Computed values

We ran DFT-r2SCAN on monoclinic FeAs$_{3}$ in P2$_{1}$/c and found that its highest magnetic moment on any atom is 1.00 Bohr magnetons, its saturation magnetisation μ_0M_s is 0.00 T and its ferromagnetic stabilization energy relative to the lowest competing magnetic order is -40 meV per magnetic atom. When Mg4MnGe3O12 in R-3 is calculated with r2SCAN+U, the highest magnetic moment on any atom is 2.62 Bohr magnetons, the saturation magnetisation μ_0M_s is 0.00 T and the ferromagnetic stabilization energy relative to the lowest competing magnetic order is -2 meV per magnetic atom. We ran r2SCAN+U on NiTe2O5 in Pbcn and found that its highest magnetic moment on any atom is 1.72 Bohr magnetons, its saturation magnetisation μ_0M_s is 0.00 T and its ferromagnetic stabilization energy relative to the lowest competing magnetic order is -5 meV per magnetic atom. When tetragonal CuMn$_{14}$S$_{14}$At in I$\bar{4}$ is calculated with r2SCAN+U, the highest magnetic moment on any atom is 4.30 Bohr magnetons, the saturation magnetisation μ_0M_s is 0.00 T and the ferromagnetic stabilization energy relative to the lowest competing magnetic order is -95 meV per magnetic atom. When orthorhombic lithium manganese phosphate in I2$_{1}$2$_{1}$2$_{1}$ is calculated with r2SCAN+U, the highest magnetic moment on any atom is 4.11 Bohr magnetons, the saturation magnetisation μ_0M_s is 0.00 T and the ferromagnetic stabilization energy relative to the lowest competing magnetic order is -6 meV per magnetic atom. Experiment gives LiMnPO4 (olivine, Pnma) an ordered moment of 4.29 μB (for Mn). When AgPt17S36 in P-3m1 is calculated with HSE06+D3 (remark: the magnetic order is undecided), the highest magnetic moment on any atom is 0.27 Bohr magnetons and the saturation magnetisation μ_0M_s is 0.02 T. We ran DFT-r2SCAN on monoclinic K$_{3}$Gd$_{3}$O$_{5}$NH in C2/m (remark: the magnetic order is undecided) and found that its highest magnetic moment on any atom is 6.89 Bohr magnetons, its saturation magnetisation μ_0M_s is 0.00 T and its ferromagnetic stabilization energy relative to the lowest competing magnetic order is -4 meV per magnetic atom. When rhombohedral Al$_{3}$V$_{3}$O$_{8}$ in R3m is calculated with DFT-r2SCAN, the highest magnetic moment on any atom is 1.95 Bohr magnetons, the saturation magnetisation μ_0M_s is 0.00 T and the ferromagnetic stabilization energy relative to the lowest competing magnetic order is -199 meV per magnetic atom. We ran DFT-r2SCAN on Mg2Co3Ni9P7 in P-6 and found that its highest magnetic moment on any atom is 1.31 Bohr magnetons, its saturation magnetisation μ_0M_s is 0.00 T, its absolute DOS spin polarization at E$_{F}$ is 0.00 % and its ferromagnetic stabilization energy relative to the lowest competing magnetic order is -48 meV per magnetic atom. We ran DFT-r2SCAN on monoclinic Mo$_{3}$MnSi$_{8}$ in C2/m and found that its highest magnetic moment on any atom is 1.31 Bohr magnetons, its saturation magnetisation μ_0M_s is 0.00 T, its absolute DOS spin polarization at E$_{F}$ is 0.00 % and its ferromagnetic stabilization energy relative to the lowest competing magnetic order is -29 meV per magnetic atom. When rhombohedral Ti$_{3}$TeS$_{4}$ in R$\bar{3}$m is calculated with DFT-r2SCAN, the highest magnetic moment on any atom is 0.52 Bohr magnetons, the saturation magnetisation μ_0M_s is 0.01 T and the absolute DOS spin polarization at E$_{F}$ is 0.00 %. When orthorhombic La$_{3}$Si$_{4}$ in Immm is calculated with DFT-r2SCAN, the highest magnetic moment on any atom is 0.10 Bohr magnetons, the saturation magnetisation μ_0M_s is 0.04 T, the absolute DOS spin polarization at E$_{F}$ is 23 % and the ferromagnetic stabilization energy relative to the lowest competing magnetic order is 9 meV per magnetic atom.